Computed values

According to DFT-r2SCAN, ZrMgBaSe4 in P4/nbm (+1.6% biaxial strain in the (001) plane) has a lowest optical-branch frequency at the BZ center (negative for an imaginary mode) of 36.09 cm⁻¹, a relative permittivity ε_r (electronic contribution, averaged over directions) of 4.544, a static refractive index n(0) averaged over directions of 2.132 and an extraordinary minus ordinary refractive index of -0.036. According to SevenNet-l3i5 (machine-learned potential), BaPtGa in P63/mmc (remark: without LO-TO splitting) has a highest-frequency Γ mode without LO–TO splitting of 166 cm⁻¹. At the MACE-MPA-0+D3(BJ) (machine-learned potential) level, strontium aluminum tantalate in R-3 shows an atomic volume of 12 A^3/atom. According to DFT-r2SCAN, CsLi2Cl2I in P21/m (remark: doubtful) has a harmonic average of the effective mass of holes over crystal directions of 2.451 m_0. According to DFT-r2SCAN, ZnRa2SO6 in Fm-3m has a density of states within about 0.2 eV of the Fermi energy of 0.342 states/eV per atom. According to DFT-HSE06, LiCaRuGa3 in R3m (+1.5% biaxial strain in the (0001) plane) has a lowest optical-branch frequency at the BZ center (negative for an imaginary mode) of 112.8 cm⁻¹. At the DFT-r2SCAN level, AlGa3Ca in I4mm (at 2 GPa) shows an atomic volume of 20 A^3/atom. According to DFT-PBEsol, ScNa2CsCl6 in R3 has a static dielectric constant ε_0 of 8. According to DFT (LDA), InCuAgHf in F-43m has a lowest optical-branch frequency at the BZ center (negative for an imaginary mode) of 124.2 cm⁻¹. Experimentally, BaMoO4 (scheelite, tetragonal, I41/a) has a formation enthalpy of -1550 kJ/mol (powder, 298.15 K, solution calorimetry). According to DFT-PBEsol, BaMoO4 in P21/m has a formation enthalpy of -2.5 eV per atom. As measured, Ni3Se2 (R32) has a volume of 15.21 Å³/atom (diffraction). According to DFT-PBEsol, heazlewoodite-type trinickel diselenide has an atomic volume of 14 A^3/atom. At the SevenNet-l3i5 (machine-learned potential) level, SnAl2SrO6 in R3 shows a bulk elastic modulus of 141 GPa.